Simulation summary

Q: What does DFT (LDA) give for Pt4GeSi3 (Pm) (uniaxial strain ∥ [100]: +2%)?
A: The calculated bandgap is 0.00 eV.

Q: What does HSE06@PBE give for Ga4PAs3 (I-42m) (-4.5% biaxial strain parallel to (001), zero out-of-plane strain)?
A: The calculated bandgap is 1.65 eV.
Experiment gives Ga4PAs3 (alloy, F-43m) a band gap of 1.72 eV (film, photoluminescence).

Task: estimate the DFT-PBEsol result for PtCu3Al6 (Pm) (-1% uniaxial strain along [001]).
Answer: calculated bandgap 0.00 eV

Q: What does vdW-DF-cx give for NaInClBr (P4mm)?
A: The calculated bandgap is 2.15 eV.